Simulation summary

LiP3O8 (space group C2/m), on the lattice of LiAs3O8 | SCAN | calculated energy band gap 3.03 eV
HfTi4C4P (space group I4/mmm) | SCAN+rVV10 | density of states within about 0.2 eV of the Fermi energy 0.224 states/eV per atom
orthorhombic Mg₃NbN₃ (space group Cmcm) | r²SCAN (remark: without LO-TO splitting) | highest Γ-point phonon frequency 834 cm-1
orthorhombic Ta₃Mo₅ (space group Imm2), -1% biaxial strain in the (100) plane | PET-OMat-S (machine-learned potential) | strain energy 4.371 meV/atom | mean in-plane stress (negative in compression) -4.260 GPa
HfPdAu (space group I4mm) | PET-OMat-S (machine-learned potential) (remark: without LO-TO splitting) | highest Γ-point phonon frequency 165 cm-1
pyrite-type PtN₂, +1.5% uniaxial strain along [001] | PET-OMat-S (machine-learned potential) | atomic volume 9.6 Å3/atom
BaAl2GeO6 (space group R-3) | r²SCAN | incompressibility 123 GPa
SrC₂-II | GGA-PBEsol | average of the 10 shortest interatomic distances from the Sr site 2.931 Å
orthorhombic NbWAl₂Rh₂ (space group Imm2) | HSE | atomic volume 14.6 Å3/atom
orthorhombic Y₈Te₃Se (space group Amm2) | GGA-PBEsol | density of states within about 0.4 eV of the Fermi energy 0.800 states/eV per atom | polycrystalline shear modulus in the Voigt-Reuss-Hill approximation 33.12 GPa | modulus of elasticity (Hill average) 85.22 GPa | ν (Hill average) 0.286 | polycrystalline longitudinal sound velocity 4.172 km s⁻¹ | transverse acoustic velocity vT in polycrystalline form 2.282 km s⁻¹
tetragonal SrCu₂SiS₄ (space group I4̄2m) | r²SCAN | ΔEf -1.05 eV per atom
trigonal In₂AlP₂As (space group P3m1) | r2SCANh | calculated direct gap Eg,dir 1.575 eV
SrCa3Pt2Pd (space group R3m), R3m order with 25% unlike pairs | HSE (remark: doubtful: it includes the strain energy of another functional's geometry) | ΔEf -0.79 eV per atom
cubic Ni₅O₈ (space group F4̄3m) | optB88-vdW | calculated energy band gap 0.00 eV
tetragonal Nb₂N (space group I4₁/amd) | r²SCAN | density of states within about 0.2 eV of the Fermi energy 0.450 states/eV per atom
trigonal MgZn₅Se₂Te₄ (space group P3m1), +2.4% biaxial strain in the (0001) plane | PET-OMat-S (machine-learned potential) | strain energy 8.687 meV/atom | mean in-plane stress (negative in compression) 1.955 GPa
SrAl2As2 (space group R-3m) | r²SCAN | electron band mass 0.33 mₑ
tetragonal IrPd₂ (space group I4/mmm) | revTPSS | density of states within about 0.2 eV of the Fermi energy 1.737 states/eV per atom | mean Fermi speed 3.273 10⁵ m/s
rhombohedral Mg₂GdPt₉ (space group R3̄m) | HSE | magnetic moment per atom 0.59 μB/atom
hexagonal Cr₃GaC₂ (space group P6₃/mmc), +1% uniaxial strain along [11-20], other dimensions held | HSE | magnetic moment per atom 1.05 μB/atom
orthorhombic Sc₃RhCu₂Ge₃ (space group Amm2) | SevenNet-l3i5 (machine-learned potential) | frequency of the lowest Γ-point optical mode (negative values denote imaginary frequencies) 82.97 cm-1
triclinic C₃₀H₁₆N₉ (space group P1̄), at 1 GPa | rVV10 | magnetic moment per atom 0.00 μB/atom
double perovskite Ba₂ZnWO₆ | MACE-MPA-0 (machine-learned potential) | atomic volume 14.1 Å3/atom [lab value: volume 13.37 Å³/atom (diffraction)]
monoclinic NbTe₂ (space group C2/m), +4.5% biaxial strain in the (010) plane, other dimensions held | r²SCAN | mean nearest-neighbor separation 2.766 Å | shortest Te–X distance (X in the first shell) 2.697 Å | maximum distance from Te to its first-shell neighbors 3.029 Å
monoclinic YScTl₂Se₄ (space group P2/m) | GGA-PBEsol | atomic volume 26.4 Å3/atom
tetragonal BaMg₂LaCo (space group P4/mmm) | SevenNet-l3i5 (machine-learned potential) | incompressibility 33 GPa
orthorhombic In₂Al₂As₃Sb (space group Fmm2) | PBEsol+D3 | calculated energy band gap 0.40 eV
tetragonal Zr₄CuIn₃ (space group P4/mmm), on the lattice of Zr4AuIn3 | r²SCAN | density of states within about 0.2 eV of the Fermi energy 0.576 states/eV per atom | polycrystalline shear modulus in the Voigt-Reuss-Hill approximation 46.09 GPa | modulus of elasticity (Hill average) 118.4 GPa | second-order elastic constant C11 151.9 GPa | second-order elastic constant C12 55.99 GPa | second-order elastic constant C13 67.67 GPa
tetragonal TiCo₅Al₄ (space group P4/mmm), +1% uniaxial strain along [110] | SevenNet-l3i5 (machine-learned potential) | atomic volume 12.0 Å3/atom
TiSe5 (space group Cmcm), -1.2% biaxial strain in the (010) plane | rev-vdW-DF2 (remark: doubtful) | 589 nm extinction coefficient 2.326
rhombohedral NaNdO₂ (space group R3̄m) | GGA-PBEsol | cell length a 3.504 Å | unit-cell edge length c 16.57 Å | crystallographic density Dx 5.633 g/cm^3 | mean nearest-neighbor separation 2.401 Å | shortest O–X distance (X in the first shell) 2.348 Å | maximum distance from O to its first-shell neighbors 2.561 Å
Sr2Sc2O5 (space group P4/mmm), -2% uniaxial strain along [100] | SCAN+rVV10 | strain energy 0.643 meV/atom | uniaxial normal stress (compression negative) -0.747 GPa